Within DFT (PBE), RuNiGeSi [P2₁/m] (on the lattice of CoNiGeSi) is found to have a nearest-neighbor distance averaged over all atoms of 2.308 Å and a mean distance between the ruthenium site and the 6 closest atoms of 2.405 Å.

CoAl₃ [P4/mmm] (+0.8% biaxial strain in the (001) plane) was studied in MEAM (force field), where its ΔE vs. the undeformed cell equals 1.108 meV/atom and its mean in-plane stress (negative in compression) equals 1.552 GPa.

Within r2SCAN+D3(BJ), NaGaSeTe [P63mc] (on the lattice of InGaSeTe) is found to have a nearest-neighbor distance averaged over all atoms of 2.744 Å and a mean distance between the sodium site and the 4 closest atoms of 2.973 Å.

LiHg₆Cd [P4/mmm] was studied in DFT (PBEsol), where its average DOS within approximately ±0.2 eV of the Fermi level equals 0.309 states/eV per atom.

Within MACE-MPA-0 (machine-learned potential), Cu₆TaVSe₈ [P4̄m2] (-1% biaxial strain in the (001) plane) is found to have an average volume per atom of 22.7 Å³/atom.

HgZnS2 [P4/mmm] was studied in PBE+D3(BJ), where its average DOS within approximately ±0.2 eV of the Fermi level equals 0.265 states/eV per atom and its mean Fermi speed equals 6.537 10⁵ m/s.

As measured, KMgF3 (Pm-3m) has a highest zone-centre phonon of 457 cm⁻¹ (at room temperature, by far-infrared reflectivity, on a single crystal). Within RPBE, parascandolaite (potassium magnesium fluoride) (-1% biaxial strain in the (110) plane) (remark: without LO-TO splitting) is found to have a highest optical phonon frequency at Γ of 407 cm^-1.

HfSi₄C₃Ge₂ [R3m] was studied in r2SCAN+rVV10 (remark: doubtful: it includes the strain energy of another functional's geometry), where its ΔH_f equals 0.05 eV atom⁻¹.

Within DFT (PBE), Co₃NiSi₈ [I4/mmm] is found to have an average DOS within approximately ±0.4 eV of the Fermi level of 0.277 states/eV per atom.

Within DFT (PBE), KTiHf₂O₆ [C2/m] is found to have a ΔH_f of -2.90 eV atom⁻¹.

Within PET-OMat-S (machine-learned potential), Hf₂Zr₂C₃N [R3̄m] (-0.5% biaxial strain in the (0001) plane) is found to have an average volume per atom of 12.5 Å³/atom.

Within DFT (PBEsol), MnCo3PbGa3 [R3] (+2% biaxial strain in the (0001) plane, other dimensions held) is found to have a magnetization M of 0.64 μ_B/atom.